First-principles data

CCrMoN [No. 156] ((0001) biaxial strain, ε = +2%) was studied in PBEsol, where its atomic volume equals 9.3 Å^3/atom.
Within PBEsol, Hf2Mn [No. 12] is found to have an atomic volume of 17.6 Å^3/atom.
HgMg2S2Se [No. 160] was studied in HSE06, where its atomic volume equals 24.9 Å^3/atom.
Ag2Se2SnTe [No. 36] (under 0.5 GPa pressure) was studied in GAM, where its atomic volume equals 32.6 Å^3/atom.
Within r²SCAN, ZnMnSi [P4/nmm] (remark: not the ground state) is found to have an atomic volume of 13.7 Å^3/atom.
bcc Cr was studied in PET-MAD-S 1.6 (machine-learned potential), where its atomic volume equals 11.4 Å^3/atom. In experiments on it, the volume is 11.99 Å³/atom (diffraction).
LuOPV [No. 51] ((100) biaxial strain, ε = +2%) was studied in HSEsol, where its atomic volume equals 17.2 Å^3/atom.
Within PBEsol, AgAuLa4Ni8Sb6 [No. 121] is found to have an atomic volume of 19.2 Å^3/atom.
N8Si3Sn3 [No. 5] (uniaxially strained by +1% along [001]) was studied in r²SCAN, where its atomic volume equals 12.1 Å^3/atom.
Within PBEsol, Ga3InP2Sb2 [No. 35] (P1-ordered) is found to have an atomic volume of 25.4 Å^3/atom.
GeIr2SiZr [No. 107] (uniaxially strained by -1.5% along [001]) was studied in PET-MAD-S 1.6 (machine-learned potential), where its atomic volume equals 15.9 Å^3/atom.
Within PBEsol, CoCu3Ni2Sn6 [No. 156] is found to have an atomic volume of 17.4 Å^3/atom.
Fr3Lu2S6Y [No. 12] was studied in r²SCAN, where its atomic volume equals 29.1 Å^3/atom.
Within PET-OMat-S (machine-learned potential), L21 Co2GaMn is found to have an atomic volume of 11.5 Å^3/atom.
Within r²SCAN, Hg2Mg3S4Te [No. 44] is found to have an atomic volume of 25.7 Å^3/atom.
cubic Laves phase Al2La was studied in HSE06, where its atomic volume equals 22.5 Å^3/atom.
BeCdSnO4 [I-4] was studied in r²SCAN, where its atomic volume equals 13.4 Å^3/atom.
AuF6Pt [No. 148] (under 4 GPa pressure) was studied in vdW-DF3-opt1, where its atomic volume equals 12.6 Å^3/atom.
Within BEEF-vdW, C4O2Se4 [No. 14] (under 6 GPa pressure) is found to have an atomic volume of 15.9 Å^3/atom.
Within PET-OMat-S (machine-learned potential), Ag3Ti2 [No. 139] (under 15 GPa pressure) is found to have an atomic volume of 15.7 Å^3/atom.
Sr2Sc2O5 [C2/m] was studied in MACE-MPA-0 (machine-learned potential), where its atomic volume equals 15.2 Å^3/atom.
Within HSE06+D3, S5SeTiZr2 [No. 8] is found to have an atomic volume of 22.5 Å^3/atom.
Within PET-MAD-S 1.6 (machine-learned potential), AlAsIn2P2 [No. 8] is found to have an atomic volume of 24.7 Å^3/atom.
Within PBEsol, AgIn2LiTe4 [No. 39] is found to have an atomic volume of 32.7 Å^3/atom.
EuLi4P3 [No. 123] was studied in PBEsol, where its atomic volume equals 16.4 Å^3/atom.
Ge4SSnTe4 [No. 166] was studied in r²SCAN, where its atomic volume equals 26.1 Å^3/atom.
Within r²SCAN, LaAu2ScO4 [C2/m] is found to have an atomic volume of 16.6 Å^3/atom.
Within LDA, beta-InSe (uniaxially strained by -1% along [0001]) is found to have an atomic volume of 28.3 Å^3/atom.
Within HSE06, ScPd5As [P4/mmm] is found to have an atomic volume of 16.0 Å^3/atom.
Hf2NbS5Te [Cm] (-0.5% uniaxial strain along [100]) was studied in rev-vdW-DF2, where its atomic volume equals 22.3 Å^3/atom.
VWCN [P3m1] was studied in PBEsol, where its atomic volume equals 9.5 Å^3/atom.
Ag2Cu4Pd3Sn3 [P3m1] was studied in PET-OMat-S (machine-learned potential), where its atomic volume equals 16.3 Å^3/atom.